Computed values

orthorhombic VO2 (space group Pbcn, No. 60) by HSE06 (remark: doubtful) → computed band gap 1.03 eV; vs measured: VO2 (monoclinic): band gap = 0.6 eV (semiconducting phase, approximate value)
rhombohedral RuPdGe2Si2 (space group R-3m, No. 166), at the lattice parameters of RuNiGe2Si2 by WC → computed band gap 0.00 eV
Cs4RbKBi2 (space group P-6m2) by HSE06 → computed band gap 0.39 eV
MnP-type PdGe (space group Pnma, No. 62), at 5 GPa by GGA-PBEsol → computed band gap 0.00 eV
Zn3In2Se6 (space group R3) by HSE12 → computed band gap 2.22 eV
monoclinic Hf2PtGe (space group P21/m, No. 11), at the lattice parameters of Hf2CoGe by AM05 → computed band gap 0.00 eV
cubic HfV (space group Pm-3m, No. 221), noncollinear tetrahedral spin configuration by GGA-PBEsol → computed band gap 0.00 eV
cubic LiTaO3 (space group Fd-3m, No. 227) by HSE06@PBE → computed band gap 4.26 eV; vs measured: LiTaO3 (R3c): band gap = 4.7 eV
orthorhombic-I ZrO2, biaxial ε∥ = +1.6%, (001) plane by r2SCANh → computed band gap 4.98 eV; vs measured: unstrained ZrO2 (monoclinic, P21/c): band gap = 5.83 eV (direct)
monoclinic Cu2CdGeSeS3 (space group Cm, No. 8), Cm ordering, 50% unlike pairs by r²SCAN → computed band gap 0.27 eV
cubic SrIn (space group Pm-3m, No. 221) by GGA-PBEsol → computed band gap 0.00 eV
monoclinic C2Cl6Se (space group P21/m, No. 11), at 3 GPa by evGW0@r2SCAN → computed band gap 3.34 eV
tetragonal TiSiO4 (space group I41/a, No. 88) by HSE06 → computed band gap 4.16 eV
trigonal GeSi2 (space group P-3m1, No. 164), biaxial ε∥ = +2.4%, (0001) plane by r2SCAN0 → computed band gap 1.52 eV
H-phase Ti2AlC by HSE06 → computed band gap 0.00 eV; vs measured: band gap = 0 eV (MAX phase, a metal, no gap)
TiMoS2Se2 (space group P3m1), +3% uniaxial strain along [11-20] by GW (G₀W₀@PBE) → computed band gap 0.00 eV
rhombohedral LaIrH6 (space group R-3m, No. 166), at the lattice parameters of LaCrH6 by r2SCANh → computed band gap 3.53 eV
orthorhombic TaRh2Co (space group Ama2, No. 40) by HSE06 → computed band gap 0.00 eV
tetragonal Mg3Cd2ZnTe6 (space group P-4m2, No. 115), uniaxially strained by +1% along [001] by HSE06 → computed band gap 2.32 eV
monoclinic La4AgZn2Al (space group C2/m, No. 12), ordered R-3m structure by r²SCAN → computed band gap 0.00 eV
rhombohedral HgZn4Se2Te3 (space group R3m, No. 160) by HSE06 → computed band gap 0.67 eV
monoclinic Ag2ZnSiSSe3 (space group Cm, No. 8), at the lattice parameters of Ag2CdSiSSe3 by M06 → computed band gap 1.84 eV
SrCu2O2 (space group I41/amd), +1.5% biaxial strain in the (100) plane by GGA-PBEsol → computed band gap 1.67 eV; vs measured: unstrained SrCu2O2 (I41/amd): band gap = 3.34 eV (polycrystal, spectroscopic ellipsometry)
rhombohedral PbBi2S4 (space group R-3m, No. 166), biaxial ε∥ = -1%, (0001) plane by GW (G₀W₀@r2SCAN) → computed band gap 1.27 eV